DFT results

cubic OV
functional: RPBE
remark: in its own antiferromagnetic order
net magnetic moment μ: 0.00 μ_B/atom

I$_6$TeTl$_2$ [P2$_1$/c]
functional: r2SCAN meta-GGA
formation enthalpy: -0.45 eV per atom

WCl4 [C2/m]
functional: revTPSS
spin contribution to the W magnetic moment: 0.00 μ_B

B2 AlRu [Pm$\bar{3}$m]
functional: revPBE
length of lattice vector a: 3.017 angstrom
expt.: a = 2.992 Å (diffraction)

rock-salt SnTe [Fm-3m]
functional: HSE06+D3
formation enthalpy: -0.31 eV per atom
expt.: formation enthalpy -60.7 kJ/mol (298 K)

hexagonal perovskite Ba$_5$O$_{15}$Ta$_4$
functional: PBE0
optical dielectric constant: 4.15

BaSO4 [Pnma]
functional: r2SCAN meta-GGA
optical dielectric constant: 2.73

delta-CW
functional: vdW-DF2
isotropic shear modulus: 245 GPa
polycrystalline Young's modulus E: 589 GPa
isotropic Poisson's ratio: 0.204
elastic stiffness coefficient c$_{11}$: 612 GPa
elastic stiffness coefficient c$_{12}$: 195 GPa
elastic stiffness coefficient c$_{13}$: 139 GPa
expt.: shear modulus 304 GPa (polycrystal, ultrasonic velocities to 14 GPa), Young's modulus 700 GPa (single crystal, whisker, along its axis), Poisson's ratio 0.21 (ceramic), C11 720 GPa (single crystal, ultrasonic pulse-echo), C12 254 GPa (single crystal), C13 267 GPa (single crystal)

O$_{21}$Pb$_4$Se$_6$V$_2$ [Fdd2]
functional: rVV10
formation enthalpy: -1.38 eV per atom

NiO [Fm$\bar{3}$m]
functional: HSEsol
spin contribution to the Ni magnetic moment: 1.66 μ_B
expt.: ordered moment 2 μB (rock salt, for Ni)

bütschliite C$_2$CaK$_2$O$_6$
functional: HSE06+D3
length of lattice vector a: 5.346 angstrom
unit-cell edge length c: 17.871 angstrom
expt.: a = 5.387, c = 18.16 Å (diffraction)

Cs2SO4 [Pnma]
functional: rev-vdW-DF2
mean atomic volume: 20.0 Å³/atom
expt.: volume 20.13 Å³/atom (diffraction)

MnWO4 [P2/c]
functional: r2SCAN meta-GGA
remark: the highest of several in any direction; with HSE06's ε∞
LO(Γ) frequency: 879 cm⁻¹

BrSSb [Pnma], geometry optimized at the r²SCAN+rVV10 level
functional: HSE06 with spin-orbit coupling
calculated lowest direct bandgap: 2.47 eV
expt.: optical gap 2.2 eV (approximate, light absorption)

Au$_2$Er [I4/mmm]
functional: AM05
formation enthalpy: -0.88 eV per atom

Ca$_2$N [R$\bar{3}$m]
functional: BEEF-vdW
length of lattice vector a: 3.617 angstrom
unit-cell edge length c: 19.267 angstrom
expt.: a = 3.627, c = 18.972 Å (298 K, diffraction)